- CoRh₆Ni [I4/mmm]: DFT-PBEsol Hill-averaged Poisson ratio 0.273, v_L (polycrystal) 6.231 km s⁻¹, v_t (polycrystal) 3.483 km s⁻¹, Debye characteristic temperature from elastic data 492.9 K
- willemite-II Si3N4 [I-43d]: MACE-MPA-0+D3(BJ) (machine-learned potential) cell volume per atom 9.6 Å3/atom; vs measured: Si3N4 (P63/m): volume = 10.39 Å³/atom (200 K, diffraction)
- Ag₄CuCl₅ [R3m]: GFN1-xTB (tight binding) directionally averaged hole effective mass (harmonic mean) 6.197 mₑ
- Ca2Ir3Si [R-3m]: MACE-MPA-0 (machine-learned potential) cell volume per atom 17.5 Å3/atom